Simulation summary

When Ga2CuIn [#123] is calculated with DFT (PBEsol), the elastic constant C13 is 62.86 GPa, the elastic constant C33 is 70.07 GPa, the elastic constant C44 is 0.75 GPa, the direction-averaged Drude plasma frequency is 10.67 eV, the ab-plane unscreened plasma frequency is 10.55 eV and the bare c-axis plasma frequency ωp,c is 10.89 eV.

When ordered Sn0.1Si0.9 [#119] is calculated with GFN1-xTB (tight binding), the elastic constant C13 is 62.39 GPa, the elastic constant C33 is 124.3 GPa and the elastic constant C44 is 47.05 GPa.

We ran DFT (PBEsol) on ordered Sc0.5In0.5N [#166] and found that its elastic constant C13 is 98.61 GPa, its elastic constant C33 is 349.5 GPa and its elastic constant C44 is 82.59 GPa.

We ran PBE+U+D3 on AuCu3OS [R3m] (remark: doubtful: it relaxed to a cell whose proportions differ from the given one's by over 8%) and found that its elastic constant C13 is 75.95 GPa, its elastic constant C33 is 78.73 GPa, its elastic constant C44 is 2.90 GPa, its νH is 0.473, its polycrystalline longitudinal sound velocity is 3.625 km/s and its S-wave velocity of the polycrystalline material is 0.823 km/s.

We ran DFT (PBE) on CoNiSn2 [#164] and found that its elastic constant C13 is 82.21 GPa, its elastic constant C33 is 179.9 GPa, its elastic constant C44 is 80.82 GPa, its νH is 0.307, its polycrystalline longitudinal sound velocity is 4.632 km/s and its S-wave velocity of the polycrystalline material is 2.447 km/s.

We ran PBE+D3(BJ) on LiBaBi [P-62m] and found that its elastic constant C13 is 21.64 GPa, its elastic constant C33 is 62.99 GPa and its elastic constant C44 is 27.79 GPa.

We ran DFT (PBEsol) on ordered GaP0.8As0.2 [#160] and found that its elastic constant C13 is 38.38 GPa, its elastic constant C33 is 168.3 GPa, its elastic constant C44 is 45.18 GPa, its νH is 0.242, its empirically estimated Vickers hardness is 7.695 GPa and its polycrystalline longitudinal sound velocity is 5.821 km/s.

We ran DFT (PBEsol) on ordered CdTe0.5S0.5 [#123] and found that its elastic constant C13 is 35.90 GPa, its elastic constant C33 is 134.2 GPa, its elastic constant C44 is 24.00 GPa, its νH is 0.299, its polycrystalline longitudinal sound velocity is 4.074 km/s and its S-wave velocity of the polycrystalline material is 2.180 km/s.

When Cd5MgS3Se3 [#156] is calculated with DFT (PBEsol), the elastic constant C13 is 39.16 GPa, the elastic constant C33 is 87.63 GPa, the elastic constant C44 is 14.06 GPa, the νH is 0.365, the polycrystalline longitudinal sound velocity is 3.975 km/s and the S-wave velocity of the polycrystalline material is 1.831 km/s.

When AlB2-type NbB2 [#191] is calculated with r2SCAN meta-GGA, the elastic constant C13 is 195.4 GPa, the elastic constant C33 is 432.3 GPa, the elastic constant C44 is 211.8 GPa, the νH is 0.222, the polycrystalline longitudinal sound velocity is 9.130 km/s and the S-wave velocity of the polycrystalline material is 5.461 km/s.

We ran DFT (PBE) on Ge3Hf3N8 [#174] and found that its elastic constant C13 is 86.55 GPa, its elastic constant C33 is 265.8 GPa, its elastic constant C44 is 34.79 GPa, its νH is 0.373, its polycrystalline longitudinal sound velocity is 5.267 km/s and its S-wave velocity of the polycrystalline material is 2.370 km/s.

We ran DFT (PBEsol) on IrCuAl2 [#123] and found that its elastic constant C13 is 161.1 GPa, its elastic constant C33 is 265.5 GPa, its elastic constant C44 is 120.0 GPa, its νH is 0.378, its polycrystalline longitudinal sound velocity is 5.115 km/s and its S-wave velocity of the polycrystalline material is 2.267 km/s.

We ran DFT (PBEsol) on Mg2Cd2Se3Te [#156] and found that its elastic constant C13 is 33.47 GPa, its elastic constant C33 is 73.23 GPa, its elastic constant C44 is 11.85 GPa, its νH is 0.365, its polycrystalline longitudinal sound velocity is 3.752 km/s and its S-wave velocity of the polycrystalline material is 1.730 km/s.

We ran DFT (PBE) on NiCuAl2 [#123] and found that its elastic constant C13 is 121.0 GPa, its elastic constant C33 is 162.8 GPa, its elastic constant C44 is 106.2 GPa, its νH is 0.305, its polycrystalline longitudinal sound velocity is 6.192 km/s and its S-wave velocity of the polycrystalline material is 3.281 km/s.

When epsilon-ZrH2 [#139] is calculated with r2SCAN meta-GGA, the elastic constant C13 is 109.7 GPa, the elastic constant C33 is 166.2 GPa, the elastic constant C44 is 32.23 GPa, the νH is 0.408, the polycrystalline longitudinal sound velocity is 5.575 km/s and the S-wave velocity of the polycrystalline material is 2.198 km/s.

When GaN [P63/mmc] is calculated with rev-vdW-DF2, the elastic constant C13 is 0.10 GPa, the elastic constant C33 is 18.36 GPa and the elastic constant C44 is -2.41 GPa.

When MoSeTe [#186] is calculated with PBE+D3(BJ), the elastic constant C13 is 15.63 GPa, the elastic constant C33 is 72.06 GPa, the elastic constant C44 is 26.98 GPa and the νH is 0.192.

When Li4AsH [I41/a] is calculated with WC, the elastic constant C13 is 17.17 GPa, the elastic constant C33 is 70.93 GPa, the elastic constant C44 is 20.63 GPa, the νH is 0.320, the polycrystalline longitudinal sound velocity is 4.862 km/s and the S-wave velocity of the polycrystalline material is 2.501 km/s.

When HfTaGe2 [#123] is calculated with DFT (PBEsol), the elastic constant C13 is 40.21 GPa, the elastic constant C33 is 361.6 GPa, the elastic constant C44 is 30.43 GPa, the νH is 0.312, the polycrystalline longitudinal sound velocity is 4.479 km/s and the S-wave velocity of the polycrystalline material is 2.341 km/s.

When Ag2AlGaS4 [#82] is calculated with DFT (PBEsol), the elastic constant C13 is 63.97 GPa, the elastic constant C33 is 87.00 GPa, the elastic constant C44 is 26.31 GPa, the νH is 0.367, the polycrystalline longitudinal sound velocity is 4.824 km/s and the S-wave velocity of the polycrystalline material is 2.212 km/s.

We ran DFT (PBE) on RhAuSn2 [#164] and found that its elastic constant C13 is 69.14 GPa, its elastic constant C33 is 204.2 GPa, its elastic constant C44 is 42.91 GPa, its νH is 0.355, its polycrystalline longitudinal sound velocity is 3.748 km/s and its S-wave velocity of the polycrystalline material is 1.778 km/s.

We ran DFT-LDA on HgPbSTe [R3m] and found that its elastic constant C13 is 54.90 GPa, its elastic constant C33 is 84.87 GPa, its elastic constant C44 is 23.55 GPa, its νH is 0.367, its polycrystalline longitudinal sound velocity is 3.169 km/s and its S-wave velocity of the polycrystalline material is 1.454 km/s.

We ran r2SCAN meta-GGA on ordered Sn0.2Si0.8C [#119] and found that its elastic constant C13 is 127.2 GPa, its elastic constant C33 is 360.9 GPa, its elastic constant C44 is 206.1 GPa, its νH is 0.180, its empirically estimated Vickers hardness is 25.29 GPa and its polycrystalline longitudinal sound velocity is 10.04 km/s.

We ran BLYP on AlB2-type WB2 [P6/mmm] and found that its elastic constant C13 is 205.2 GPa, its elastic constant C33 is 352.7 GPa, its elastic constant C44 is 89.26 GPa, its νH is 0.302, its polycrystalline longitudinal sound velocity is 6.114 km/s and its S-wave velocity of the polycrystalline material is 3.253 km/s.

We ran DFT (PBEsol) on AlB2-type YB2 and found that its elastic constant C13 is 86.58 GPa, its elastic constant C33 is 350.5 GPa, its elastic constant C44 is 171.9 GPa, its νH is 0.144, its polycrystalline longitudinal sound velocity is 8.666 km/s and its S-wave velocity of the polycrystalline material is 5.588 km/s.

We ran DFT-LDA on Mg2SnSiN4 [I-4] and found that its elastic constant C13 is 139.4 GPa, its elastic constant C33 is 198.3 GPa and its elastic constant C44 is 128.8 GPa.

We ran DFT (PBEsol) on Zn2PI [#160] and found that its elastic constant C13 is 9.02 GPa, its elastic constant C33 is 32.36 GPa and its elastic constant C44 is 3.68 GPa.

We ran DFT-LDA on HgZnS2 [P3m1] and found that its elastic constant C13 is 58.95 GPa, its elastic constant C33 is 137.8 GPa and its elastic constant C44 is 17.23 GPa.

When PbSnO2 [#129] is calculated with rev-vdW-DF2, the elastic constant C13 is 14.51 GPa, the elastic constant C33 is 23.88 GPa, the elastic constant C44 is 20.40 GPa and the νH is 0.265.

We ran DFT (PBE) on AlB2-type MgB2 and found that its elastic constant C13 is 39.38 GPa, its elastic constant C33 is 257.2 GPa, its elastic constant C44 is 71.50 GPa, its νH is 0.182, its polycrystalline longitudinal sound velocity is 10.78 km/s and its S-wave velocity of the polycrystalline material is 6.720 km/s. Experimentally, it has a Poisson's ratio of 0.181 (ceramic, resonant ultrasound spectroscopy).

When Cd2AsBr [#166] is calculated with DFT-LDA, the elastic constant C13 is 41.47 GPa, the elastic constant C33 is 79.42 GPa, the elastic constant C44 is 16.11 GPa, the νH is 0.357, the polycrystalline longitudinal sound velocity is 3.450 km/s and the S-wave velocity of the polycrystalline material is 1.628 km/s.

When ScGe2SbSe5 [#156] is calculated with DFT-LDA, the elastic constant C13 is 30.78 GPa, the elastic constant C33 is 82.36 GPa, the elastic constant C44 is 34.12 GPa and the νH is 0.239.